First-principles data

SrMg2As2 (P-3m1), on the lattice of SrMg2P2 / B3LYP / calculated minimum direct energy gap 3.122 eV
trigonal SSeTe4Zn6 (No. 156) / GGA-PBEsol / calculated minimum direct energy gap 0.506 eV
monoclinic Ga3Se2Te (No. 8), (001) biaxial strain, ε = -0.5% / r2SCAN+D3(BJ) / calculated minimum direct energy gap 1.199 eV
monoclinic Br4Cs2O2Os (No. 12) / r2SCAN+D3(BJ)-ATM / calculated minimum direct energy gap 1.939 eV
baddeleyite-type hafnium oxide, (010) biaxial strain, ε∥ = +2%, ε⊥ = 0 / GGA-PBEsol / calculated minimum direct energy gap 4.046 eV; vs experiment: unstrained HfO2 (monoclinic, P21/c): smallest direct gap 5.61 eV (powder, 300 K, diffuse reflectance)
orthorhombic CaCsFI3Rb (No. 44) / DD-RSH-CAM / calculated minimum direct energy gap 6.142 eV
MgSiP2 (Pna21) / AM05 / calculated minimum direct energy gap 1.908 eV; vs experiment: MgSiP2 (chalcopyrite, I-42d): band gap 2.34 eV (UV-vis-NIR transmittance)
rhombohedral Ca2IP (No. 160) / r2SCANh / calculated minimum direct energy gap 2.860 eV